DFT results

Q: What does DFT (PBE) give for a (11-20) slab of LuLa3O6 (P3m1, #156) (d_slab = 3.9 Å)?
A: The calculated band gap is 2.7 eV.

Task: estimate the HSE06@PBE result for a (10-10) slab of wurtzite InP (d_slab = 7.2 Å).
Answer: calculated band gap 1.8 eV
Experimentally, InP (P63mc) has a band gap of 1.42 eV (nanostructure, 300 K, photoluminescence).